Calculated properties

Q: What does WC give for the (110) surface of pyrite-type ZnSe2 (Pa-3) (6.7 Å film)?
A: The theoretical minimum vertical band gap is 0.718 eV.

Q: What does MACE-MPA-0+D3(BJ) (machine-learned potential) give for Sn_{Bi} (3-fold site) in β-BiI (#12) (1 of 12 replaced)?
A: The energy of substitution is 0.51 eV.

Task: estimate the PET-MAD-S 1.6 (machine-learned potential) result for Mo₂TiSi₆ (#21).
Answer: volume per atom 13.4 Å³/atom

Task: estimate the PBE+D3 result for the (11-20) surface of Sr2CaF6 (P-3m1) (3.9 Å film).
Answer: surface energy per unit area 0.72 J m⁻²

Q: What does r2SCAN give for the (010) surface of NbTi₅ (#8) (5.7 Å thick)?
A: The D(E) averaged from about 0.2 eV below to about 0.2 eV above EF is 1.327 states/eV per atom.

Task: estimate the rev-vdW-DF2 result for a free-standing 2D crystal of SnPbBr₄ (#12) (1-layer slab).
Answer: theoretical minimum vertical band gap 2.698 eV

Task: estimate the HSEsol result for the (112̄0) surface of Cr₂SbTe (#187) (4.0 Å thick) (remark: doubtful: this k-mesh is coarse for a metal).
Answer: vacuum work function 4.93 eV

Task: estimate the PET-OMat-S (machine-learned potential) result for ScAlN2 (C2/m).
Answer: enthalpy of formation -1.49 eV/atom

Task: estimate the HSE06@PBE result for the (010) surface of GeSiAs₂O (#9) (12.7 Å thick).
Answer: conduction band minimum below the vacuum level 4.01 eV

Task: estimate the r2SCAN result for a free-standing 2D crystal of NiPS₃ (#12) (1-layer slab) (remark: not the ground state).
Answer: net magnetic moment μ 0.40 μB/atom

Task: estimate the PBEsol result for the (010) surface of HfZrIn2 (P21/m) (6.1 Å film).
Answer: surface energy per unit area 1.48 J m⁻²

Q: What does PBEsol+D3(BJ) give for the (0001) surface of α-Ga2O3 (R-3c) (9.1 Å film)?
A: The theoretical minimum vertical band gap is 2.585 eV.
Experimentally, bulk Ga2O3 (corundum, R-3c) has a smallest direct gap of 5.32 eV.

Q: What does PBE give for Na2MgMn3O8 (R-3m)?
A: The volume per atom is 11.1 Å³/atom.

Task: estimate the PBEsol result for Bi substituting for Sb in Al4As3Sb (Pmm2) (1 in 4).
Answer: energy of substitution 0.55 eV

Q: What does PBEsol give for neutral v_{Hf} (site 2 of 3) in Al₂WHf₃C₂ (#156) (32-atom supercell)?
A: The D(E) averaged from about 0.4 eV below to about 0.4 eV above EF is 0.462 states/eV per atom.

Q: What does PBEsol give for B substituting for N (site 2 of 2) in Nb4CN3 (Cmmm) (16.7% B)?
A: The lattice constant a is 6.249 Å, the b is 8.859 Å, the lattice parameter c is 3.123 Å, the average distance from the dopant site to its 6 nearest neighbors is 2.228 Å and the relative change in volume per atom is 1.447 %.

Task: estimate the PBEsol result for the (001) surface of anatase-type ZrO2 (I41/amd) (5.3 Å film).
Answer: surface energy per unit area 1.22 J m⁻²
Measurements on ZrO2 (amorphous) find a mean surface energy of 0.7 J/m² (surface enthalpy, derived from calorimetric data).

Task: estimate the PBE0@PBE result for alpha-GaTe.
Answer: theoretical minimum vertical band gap 1.885 eV
When it is measured, the band gap is 1.8 eV (layered, 0 K).

Task: estimate the r2SCAN result for Sn₂W (#180).
Answer: enthalpy of formation 0.57 eV/atom

Task: estimate the PBEsol result for rocksalt NaCl (#225).
Answer: volume per atom 22.1 Å³/atom
Measurements on it find a volume of 22.43 Å³/atom (298 K, diffraction).

Task: estimate the LDA result for the (112̄0) surface of In₂CS (#160) (7.6 Å thick).
Answer: ionisation energy 5.14 eV

Task: estimate the PBE+D2 result for Sb_{Se} (site 3 of 3) in ordered NbMoS₂.₅Se₁.₅ (#156) (16.7% Sb-doped).
Answer: D(E) averaged from about 0.4 eV below to about 0.4 eV above EF 0.366 states/eV per atom

Task: estimate the r2SCAN result for the (100) surface of alpha-PtTi (11.4 Å thick).
Answer: vacuum work function 4.07 eV

Q: What does LDA give for neutral v_{Al} (site 4 of 5) in Al₅GaP₃Sb₃ (#1) (supercell size: 24 atoms, reference: pure elements) (remark: doubtful)?
A: The formation energy E_f is 1.77 eV.